According to r2SCAN0, Cs3Bi2Br9 [P-3m1] has a volume per atom of 39.5 Å³ per atom. When Cs3Bi2Br9 (P-3m1) is measured, the volume is 38.79 Å³/atom (diffraction).

According to GGA-PBEsol, C16 Zr$_2$Ni [I4/mcm, tetragonal] has a formation energy per atom of -0.35 eV per atom. In the lab, Zr2Ni (I4/mcm) shows a formation enthalpy of -93.5 kJ/mol (by direct synthesis calorimetry).

At the GGA-PBE level, monoclinic GaTe [C2/m] shows an ε$_∞$ of 8.07. As measured, it has an electronic permittivity of 6.2.

According to revPBE+D3, CuCrO$_2$ [R-3m, rhombohedral] has a stiffness matrix element C33 of 477 GPa, a stiffness matrix element C44 of 28.7 GPa and a stiffness matrix element C66 of 59.8 GPa. Experiment gives it a C33 of 470 GPa (experimental value quoted from Aktas et al.).

According to AM05, alpha-CuGaO$_2$ has a volume per atom of 11.0 Å³ per atom. As measured, CuGaO2 (R-3m) has a volume of 11.32 Å³/atom (diffraction).

According to RPBE, MgB$_4$ [Pnma, orthorhombic] has a volume per atom of 9.1 Å³ per atom. Experimentally, it has a volume of 9.04 Å³/atom (diffraction).

At the revPBE+D3 level, scheelite-type SrMoO$_4$ [I4$_1$/a, tetragonal] shows an ε$_∞$ of 3.58.

According to LDA, matlockite-type BaClF [P4/nmm, tetragonal] has a formation energy per atom of -3.54 eV per atom.

At the HSE06+D3 level, orthorhombic I [Cmce] shows a calculated direct band gap of 2.14 eV. As measured, it has a band gap of 1.3 eV.

According to OFR2, chalcopyrite AgGaSe$_2$ has a stiffness matrix element C33 of 70.8 GPa, a stiffness matrix element C44 of 19.0 GPa and a stiffness matrix element C66 of 27.5 GPa. In the lab, it shows a C33 of 70.7 GPa (inelastic neutron scattering), a C44 of 21.2 GPa (inelastic neutron scattering) and a C66 of 24.7 GPa (inelastic neutron scattering).

At the r2SCAN+D3 level, O'3-NaNiO2 [C2/m] shows a formation energy per atom of -1.44 eV per atom.

According to OFR2, rock-salt SrS [Fm-3m] has a formation energy per atom of -2.28 eV per atom. In the lab, SrS (Fm-3m) shows a formation enthalpy of -453 kJ/mol.